DFT results

Rb3Cd2Cl7 [I4/mmm] | DFT (r2SCAN) | E_form: -1.84 eV/atom
YZnGa5 [P4/mmm] | hybrid DFT (HSE06) | E_form: -0.27 eV/atom
CuInS2 (copper indium disulfide) [Pmn21] | DFT (PBEsol) | E_form: -0.46 eV/atom [experimental value: CuInS2 (I-42d): formation enthalpy -221.7 kJ/mol]
La4Zr4Bi3Pb [I4mm] | DFT (r2SCAN) | E_form: -0.68 eV/atom